Calculated properties

We ran DFT (r2SCAN) on MoPt2-type VPt$_{2}$ and found that its mean density of states in a window of roughly ±0.2 eV centred on E$_{F}$ is 0.670 states/eV per atom and its mean Fermi velocity ⟨v$_{F}$⟩ is 4.779 10⁵ m/s.
We ran DFT (PBEsol) on the (100) surface plane of LaCuOSe (lanthanum copper oxyselenide) [P4/nmm, no. 129] (film 8.0 angstroms in thickness) and found that its valence band maximum below the vacuum level is 3.66 eV.
In the lab, ZrO2 (P21/c) shows a volume of 11.74 Å³/atom (diffraction). When anatase-type ZrO2 [I41/amd] is calculated with rigid-ion Morse (force field), the mean atomic volume is 14.2 Å^3/atom.
When Be24 Hf1 Mn1 [C2/m, no. 12] is calculated with DFT (PBE), the a-axis lattice constant is 8.450 Å, the cell parameter along the b axis is 7.344 Å and the lattice parameter c is 8.393 Å.
When Pb5 Se3 Te2 [C2/m, no. 12] is calculated with DFT (PBE), the calculated band gap E$_{g}$ is 0.42 eV.
We ran DFT (r2SCAN) on the (010) surface of Pb3SSe2 [Immm] (12.1 Å film) and found that its valence band maximum below the vacuum level is 4.63 eV.
We ran DFT (PBE) on the (010) surface of Ge5STe4 [Cm] (8.1 Å film) and found that its valence band maximum below the vacuum level is 4.58 eV.
When a neutral copper antisite on the selenium site in Cu1 In1 Se4 Zn2 [I-42m, no. 121] (32-atom supercell, referenced to the pure elements) is calculated with DFT (r2SCAN), the energy of formation is 3.91 eV.
When GaAlSbAs [Pm] is calculated with DFT (PBEsol), the calculated band gap E$_{g}$ is 0.15 eV.
When the (100) surface plane of C11b niobium disilicide (film 4.9 angstroms in thickness) is calculated with DFT (PBE), the γ$_{surf}$ is 2.21 J/m².
We ran PET-OMat-S+D3(BJ) (machine-learned potential) on Ag4 Cs3 K1 Te8 Ti2 [Amm2, no. 38] and found that its transverse elastic wave velocity in the polycrystal is 1.412 km/s and its Debye temperature from elastic wave velocities is 145.2 K.
When the (010) surface plane of Al2 As3 B2 Sb1 [Cm, no. 8] (film 3.7 angstroms in thickness) is calculated with PBEsol+D3(BJ) (remark: doubtful: it includes the strain energy of another functional's geometry), the γ$_{surf}$ is 0.89 J/m².
We ran PBE+D3 on the (111) surface plane of vacancy-ordered double perovskite cesium tin(IV) bromide (film 6.2 angstroms in thickness) and found that its electron affinity (EA) is 4.41 eV.
We ran SevenNet-0 (machine-learned potential) on a neutral aluminum antisite on the arsenic site in Al1 As1 C2 Ti4 [P-6m2, no. 187] (32-atom supercell, referenced to the pure elements) and found that its energy of formation is 0.53 eV.
We ran DFT (PBE) on the (110) surface plane of bcc potassium metal (film 14.9 angstroms in thickness) and found that its mean density of states in a window of roughly ±0.2 eV centred on E$_{F}$ is 0.903 states/eV per atom.
We ran DFT (r2SCAN) on the (010) surface of ZrVSe4 [Pc] (12.6 Å film) and found that its mean density of states in a window of roughly ±0.2 eV centred on E$_{F}$ is 0.389 states/eV per atom, its spin polarization P close to the Fermi level is 78.95 % and its highest spin moment of any atom is 1.649 μB.
When a 2D form of Mo2 S1 Se3 [P2$_{1}$/m, no. 11] (2 ML) is calculated with vdW-DF, the electron affinity (EA) is 4.32 eV.
When the (10-10) surface plane of hcp scandium [P6$_{3}$/mmc, no. 194] (film 11.4 angstroms in thickness) is calculated with PET-MAD-S 1.6 (machine-learned potential), the γ$_{surf}$ is 1.41 J/m².
Measurements on GeTe (R3m) find an optical gap of 0.8 eV (crystalline, approximate absorption edge, probably Burstein-shifted above the true gap). We ran DFT (PBE) on cubic GeTe [Fm-3m] and found that its calculated band gap E$_{g}$ is 0.34 eV.
When Nb substituting for Mo in MoSi2 [Fmmm] (under +0.75% of biaxial strain in the (110) plane, 1 in 9) is calculated with DFT (LDA) (remark: doubtful: it includes the strain energy of another functional's geometry), the substitutional energy is 0.07 eV.
When the (001) surface plane of As1 Ir2 S2 Sb1 [P2$_{1}$, no. 4] (film 17.7 angstroms in thickness) is calculated with PBE0@PBE, the electron affinity (EA) is 4.07 eV.
In experiments on ZrN (Fm-3m), the Debye temperature is 515 K (calorimetric, heat capacity). We ran PET-MAD-S 1.6 (machine-learned potential) on rock-salt ZrN [Fm-3m] and found that its polycrystalline longitudinal elastic wave velocity v$_{l}$ is 7.327 km/s, its transverse elastic wave velocity in the polycrystal is 4.289 km/s and its Debye temperature from elastic wave velocities is 615.7 K.
We ran PBE+D3(BJ) on Al2SeS [P-6m2] and found that its a-axis lattice constant is 3.637 Å and its lattice parameter c is 16.00 Å.
We ran DFT (r2SCAN) on Al (aluminum) and found that its mean density of states in a window of roughly ±0.4 eV centred on E$_{F}$ is 0.369 states/eV per atom.